First-principles data

CoPt₂Ni₂ (space group R3m) by BEEF-vdW (remark: doubtful: it includes the strain energy of another functional's geometry) → formation enthalpy 0.06 eV/atom
Co4CuSe8 (space group F-43m), (001) surface, 14.6 Å film by HSE → calculated band-gap energy 0.00 eV
α-Co₂Si, Zn_Co defect (site 2 of 2), 1 in every 16 substituted by HSEsol → density of states N(E) averaged over approximately E_F ± 0.4 eV 0.236 states/eV per atom, spin polarisation in the vicinity of the Fermi level 5.04 %, total magnetization of the cell 14.22 Bohr magnetons, maximum atom-resolved spin moment 1.612 Bohr magnetons
RuAl₂ (space group I4/mmm), Pb_Ru defect, 11.1% Pb doping by LDA → total magnetization of the cell 0.013 Bohr magnetons, maximum atom-resolved spin moment 0.002 Bohr magnetons
K₄PdP₂S₈ (space group P1̄) by r²SCAN-L → calculated largest gap near E_F 1.780 eV, calculated HOMO-LUMO gap 1.780 eV
Ge₇Si₄C (space group Cm), neutral Hᵢ defect, 36-atom cell, μ_i = μ_i(pure element) by LDA (remark: doubtful: it includes the strain energy of another functional's geometry) → ΔE_f -1.19 eV
(100) ordered In₀.₂Al₀.₈As₀.₆Sb₀.₄ surface (space group C2), slab thickness = 14.1 Å by r²SCAN → surface energy σ 1.22 J/m^2
LiO (space group Pnma), (001) surface, 12.3 Å film by GGA-PBEsol → VBM depth below vacuum 3.89 eV
cubic Laves phase NbCo₂, Ti_Co defect, 1 in every 16 substituted by rSCAN (remark: doubtful: the average over energy may be far from the value at the Fermi level itself, and can even change the other way) → density of states N(E) averaged over approximately E_F ± 0.4 eV 1.382 states/eV per atom
zircon ScVO₄, Pb_Sc defect, 12.5% Pb doping by HSE → calculated largest gap near E_F 1.691 eV, calculated HOMO-LUMO gap 1.025 eV, total magnetization of the cell 1 Bohr magnetons, maximum atom-resolved spin moment 0.256 Bohr magnetons; vs measured: undoped ScVO4 (I41/amd): optical gap = 3.49 eV (77 K, lowest band of the luminescence excitation spectrum)
ordered ZrHf₂Se₀.₅S₀.₅ (space group Amm2) by PET-OMat-S (machine-learned potential) → G_H 42.92 GPa, Hill Young's modulus E_H 114.8 GPa, highest Γ-point phonon frequency of the simulation cell 276.4 1/cm, ΔE_mix vs. Cmcm ZrHf₂S and Cmcm ZrHf₂Se 4.449 meV atom⁻¹, Poisson's ratio (Hill) 0.338, polycrystalline longitudinal sound velocity 4.073 km s⁻¹
HfNbCN (space group P4mm) by r²SCAN+D3(BJ)-ATM → formation enthalpy -1.26 eV/atom
(112̄0) ordered Cd₀.₅Hg₀.₅S surface (space group R3m), slab thickness = 8.3 Å by Stillinger-Weber (force field) → surface energy σ 0.79 J/m^2
Ga₃BN₂P₂ (space group P3m1), neutral V_B defect, supercell size: 32 atoms by HSE12s → density of states N(E) averaged over approximately E_F ± 0.4 eV 0.091 states/eV per atom
ordered Hf₀.₇₅Ti₀.₂₅O₂ (space group Immm) by HSE → bulk modulus 228 GPa
high-pressure clinoenstatite (MgSiO₃), Sb_Si defect, 12.5% Sb doping by r²SCAN → total magnetization of the cell 1 Bohr magnetons, maximum atom-resolved spin moment 0.220 Bohr magnetons
(100) Ag₃In surface (space group I4/mmm), slab thickness = 4.2 Å by GGA-PBEsol → surface energy σ 0.97 J/m^2
BiAlF₆ (space group R3̄), Ge_Bi defect, 1 in every 4 substituted by HSE → energy of substitution 2.26 eV
(010) Co₆GaAl₅ surface (space group Cmmm), slab thickness = 18.0 Å by r²SCAN+rVV10 → vacuum work function 5.00 eV
Mg₂Sc₃Pt₃ (space group P6₃/mcm), Ir_Pt defect, 1 in every 12 substituted by LDA → density of states N(E) averaged over approximately E_F ± 0.4 eV 0.690 states/eV per atom
NbTi₂Mo₂S₁₀ (space group Cm) by HSE06+D3(BJ) → density of states N(E) averaged over approximately E_F ± 0.4 eV 0.298 states/eV per atom
InBi (space group P4/nmm), Lu substituting for In, 25% Lu by GGA-PBEsol → density of states N(E) averaged over approximately E_F ± 0.4 eV 0.509 states/eV per atom
RbInMo₂O₈ (space group P3̄m1), F_O defect (1-fold site), 1 in every 24 substituted by DD-PBE0 (remark: doubtful) → calculated largest gap near E_F 4.402 eV
Y2AuCuSi2 (space group P-6m2), (11-20) surface, 6.3 Å film by SOGGA → density of states N(E) averaged over approximately E_F ± 0.2 eV 0.726 states/eV per atom